First-principles data

crystal & space group & case & theory & remark & result & observed \\
\hline
Ta2Si & I4/mcm & - & DFT-r2SCAN & - & lattice constant a 6.168 Å; lattice constant c 5.050 Å & a = 6.157, c = 5.039 Å (Al2Cu type, tetragonal) \\
monoclinic Fe2CoPt2Ni3 & C2/m, no. 12 & Zn at the Fe position (site 1 of 2), x_Zn = 25% & DFT-PBE & - & lattice constant a 8.977 Å; lattice constant b 5.304 Å; lattice constant c 5.195 Å; mean distance from the doped site to its 12 nearest neighbours 2.628 Å; change in volume per atom 0.738 % & - \\
Ge3Si3C2 & P3m1 & Sn substituting for Ge (next to 1 Ge and 3 Si), 1 in 12 & vdW-DF-cx & - & density of states within about 0.4 eV of the Fermi level 0.170 states/eV per atom & - \\
α-ZrSi & Pnma & (001) surface, 10.6 Å film & DFT-PBEsol & - & mean distance to the nearest neighbour 2.562 Å; distance between the film's outermost nuclei 9.463 Å; shortest distance between two atoms 2.412 Å & - \\
rhombohedral In8PN3As4 & R3m, no. 160 & - & PET-OMAD-S (machine-learned potential) & - & elastic constant C44 20.44 GPa; highest zone-centre vibration of the computed cell 454.7 cm⁻¹; energy of mixing from In2PAs and In2NAs in the R3m structure 14.87 meV/atom; Poisson's ratio (Hill average) 0.343; Vickers hardness (empirical estimate) 3.686 GPa; longitudinal speed of sound in a polycrystal 4.153 km/s & - \\
tetragonal ordered InAs0.5Sb0.5 & P-4m2, no. 115 & neutral vacancy on the As sublattice, 32 atoms per supercell, pure elements as reference & PBE+D3 & doubtful: it includes the strain energy of another functional's geometry & formation energy 2.40 eV & - \\
monoclinic barium titanate & Pm, no. 6 & neutral vacancy on the Ba sublattice, supercell of 30 atoms & DFT-PBE & doubtful: the moment doesn't fit the electron count, so bands are partly filled on this k-mesh & net spin moment of the cell 1.44 μB; largest spin moment on one atom 0.167 μB & - \\
Li4Zn3CdAs4 & P-43m & - & PBE+D3(BJ)+U & - & longitudinal speed of sound in a polycrystal 4.782 km/s; transverse speed of sound in a polycrystal 2.872 km/s; elastic Debye temperature 365.7 K & - \\
(11-20)-oriented rhombohedral PbSnSSe surface & R3m, no. 160 & 8.4 Å thick & DFT-PBEsol & - & electron affinity 3.61 eV & - \\
B3 zinc oxide & - & neutral vacancy on the O sublattice, 32-site supercell, μ_O at the O-rich limit & DFT-r2SCAN & - & formation energy 4.09 eV & - \\
(0001)-oriented beta-germanium nitride surface & - & 4.6 Å thick & PET-OMat-S (machine-learned potential) & - & surface energy 2.00 J/m² & - \\
SrCaAl2O6 & P4/mmm & - & DFT-PBE & doubtful & density of states within about 0.4 eV of the Fermi level 0.603 states/eV per atom & - \\
tetragonal TlSe & I4/mcm & - & DFT-r2SCAN & - & lattice constant a 8.146 Å; lattice constant c 7.083 Å; density 8.009 g/cm³; mean distance to the nearest neighbour 2.897 Å; mean distance from Se to its 2 nearest neighbours 2.701 Å & a = 8.04, c = 7.01 Å (TlSe type), density = 8.15 g/cm³ (tetragonal) \\
trigonal GaAl2PAs2 & P3m1, no. 156 & neutral vacancy on the Ga sublattice, supercell of 24 atoms & DFT-PBE & - & mean outward shift of the defect site's first shell of neighbours -0.147 Å; largest shift of a host atom 0.171 Å & - \\
(001)-oriented c-sodium thiophosphate surface & - & 17.3 Å thick & DFT-PBE & - & theoretical smallest direct gap 2.386 eV & bulk Na3PS4 (P-421c): band gap = 4.05 eV (powder, UV-vis diffuse reflectance) \\
SrCu2As2 & I4/mmm & - & DFT (LDA) & - & density of states within about 0.4 eV of the Fermi level 0.357 states/eV per atom & - \\